{"compound": "ScGeSbSe4", "space_group": "R3m", "method": "rVV10", "remark": "without LO-TO splitting", "highest Γ-point phonon frequency [cm^-1]": 256}
{"compound": "Ga5N3P2", "space_group": "R3m", "method": "r2SCAN meta-GGA", "remark": "without LO-TO splitting", "highest Γ-point phonon frequency [cm^-1]": 655}
{"compound": "Ni2B", "space_group": "I4/mcm", "system": "at 6 GPa", "method": "HSE06 hybrid DFT", "remark": "without LO-TO splitting", "highest Γ-point phonon frequency [cm^-1]": 482}
{"compound": "TlSe-type In0.5Ga0.5Te", "system": "at 4 GPa", "method": "MACE-MPA-0 (machine-learned potential)", "remark": "without LO-TO splitting", "highest Γ-point phonon frequency [cm^-1]": 219}
{"compound": "Na3In3SeS5", "space_group": "P31m", "system": "at 1.5 GPa", "method": "PET-OMAD-S (machine-learned potential)", "remark": "without LO-TO splitting", "highest Γ-point phonon frequency [cm^-1]": 280}
{"compound": "LaCoIrGe2", "space_group": "I-4m2", "method": "vdW-DF2", "remark": "without LO-TO splitting", "highest Γ-point phonon frequency [cm^-1]": 215}
{"compound": "ScFeO3", "space_group": "Amm2", "method": "HSE06 hybrid DFT", "remark": "not the ground state; without LO-TO splitting", "highest Γ-point phonon frequency [cm^-1]": 701}
{"compound": "NbAuAl2", "space_group": "P4/mmm", "system": "+2% biaxial strain in the (100) plane", "method": "HSE06 hybrid DFT", "remark": "without LO-TO splitting", "highest Γ-point phonon frequency [cm^-1]": 321}
{"compound": "Cu4Si", "space_group": "I4/m", "system": "+2.25% uniaxial strain along [001]", "method": "PET-MAD-S 1.6 (machine-learned potential)", "remark": "without LO-TO splitting", "highest Γ-point phonon frequency [cm^-1]": 280}
{"compound": "ordered Sn0.3Ge0.1Si0.6", "space_group": "R3m", "system": "+1.12% shear strain between [0001] and [11-20]", "method": "DFT (PBEsol)", "remark": "without LO-TO splitting", "highest Γ-point phonon frequency [cm^-1]": 453}
{"compound": "CsCl-type FeV", "system": "-2% biaxial strain in the (001) plane", "method": "DFT (PBEsol)", "remark": "without LO-TO splitting", "highest Γ-point phonon frequency [cm^-1]": 219}
{"compound": "hcp Ag", "method": "HSE06 hybrid DFT", "remark": "without LO-TO splitting", "highest Γ-point phonon frequency [cm^-1]": 162}
{"compound": "Sc2O3", "space_group": "R-3", "method": "DFT (PBEsol)", "remark": "without LO-TO splitting", "highest Γ-point phonon frequency [cm^-1]": 647, "experiment": "Sc2O3 (Ia-3): highest zone-centre phonon = 669 cm⁻¹ (powder, Raman)"}
{"compound": "Ti2S", "space_group": "P63/mmc", "method": "rev-vdW-DF2", "remark": "without LO-TO splitting", "highest Γ-point phonon frequency [cm^-1]": 356}
{"compound": "W2N", "space_group": "P63/mmc", "system": "-0.8% biaxial strain in the (0001) plane", "method": "r2SCAN meta-GGA", "remark": "without LO-TO splitting", "highest Γ-point phonon frequency [cm^-1]": 581}
{"compound": "ScZrZn", "space_group": "P4/nmm", "method": "SevenNet-l3i5 (machine-learned potential)", "remark": "without LO-TO splitting", "highest Γ-point phonon frequency [cm^-1]": 179}
{"compound": "BaPb3S4", "space_group": "Cmmm", "system": "-0.8% uniaxial strain along [010]", "method": "DFT (PBEsol)", "remark": "without LO-TO splitting", "highest Γ-point phonon frequency [cm^-1]": 252}
{"compound": "rock-salt PbTe", "system": "+2.4% uniaxial strain along [111]", "method": "SevenNet-0 (machine-learned potential)", "remark": "without LO-TO splitting", "highest Γ-point phonon frequency [cm^-1]": 48, "experiment": "unstrained PbTe (Fm-3m): highest zone-centre phonon = 31.69 cm⁻¹ (300 K, zone-centre TO phonon)"}
{"compound": "In3PAsSb", "space_group": "Imm2", "method": "PET-MAD-S 1.6 (machine-learned potential)", "remark": "without LO-TO splitting", "highest Γ-point phonon frequency [cm^-1]": 288}
{"compound": "Cs2KRbS2", "space_group": "P-4m2", "method": "r2SCAN meta-GGA", "remark": "without LO-TO splitting", "highest Γ-point phonon frequency [cm^-1]": 179}
{"compound": "ZrSe2", "space_group": "P21/m", "method": "DFT (PBEsol)", "remark": "without LO-TO splitting", "highest Γ-point phonon frequency [cm^-1]": 238}
{"compound": "Y2Te3", "space_group": "Fddd", "method": "DFT (PBEsol)", "remark": "without LO-TO splitting", "highest Γ-point phonon frequency [cm^-1]": 187}
{"compound": "Ti2AlN MAX phase", "method": "CHGNet 0.3.0 (machine-learned potential)", "remark": "without LO-TO splitting", "highest Γ-point phonon frequency [cm^-1]": 541}
{"compound": "CaCuP", "space_group": "P63/mmc", "method": "r2SCAN meta-GGA", "remark": "without LO-TO splitting", "highest Γ-point phonon frequency [cm^-1]": 301}
{"compound": "NbPtAg4", "space_group": "F-43m", "method": "r2SCAN meta-GGA", "remark": "without LO-TO splitting", "highest Γ-point phonon frequency [cm^-1]": 328}
{"compound": "Rb2CsKAg4S4", "space_group": "C2/m", "method": "PET-OMat-S (machine-learned potential)", "remark": "without LO-TO splitting", "highest Γ-point phonon frequency [cm^-1]": 257}
{"compound": "SrN3Br", "space_group": "P21/m", "method": "PET-MAD-S 1.6+D3(BJ) (machine-learned potential)", "remark": "without LO-TO splitting", "highest Γ-point phonon frequency [cm^-1]": 2141}
{"compound": "VW2CN2", "space_group": "C2", "method": "r2SCAN meta-GGA", "remark": "without LO-TO splitting", "highest Γ-point phonon frequency [cm^-1]": 723}
{"compound": "Heusler MnPd2In", "system": "at 10 GPa", "method": "HSE06 hybrid DFT", "remark": "without LO-TO splitting", "highest Γ-point phonon frequency [cm^-1]": 210}
{"compound": "Nb4CuGa", "space_group": "I422", "method": "HSE06 hybrid DFT", "remark": "without LO-TO splitting", "highest Γ-point phonon frequency [cm^-1]": 288}
{"compound": "BrCl", "space_group": "Cmcm", "system": "+0.5% biaxial strain in the (100) plane", "method": "HSE06+D3", "remark": "without LO-TO splitting", "highest Γ-point phonon frequency [cm^-1]": 298}
{"compound": "Li2AgAsS4", "space_group": "I-42m", "method": "r²SCAN+D4", "remark": "without LO-TO splitting", "highest Γ-point phonon frequency [cm^-1]": 413}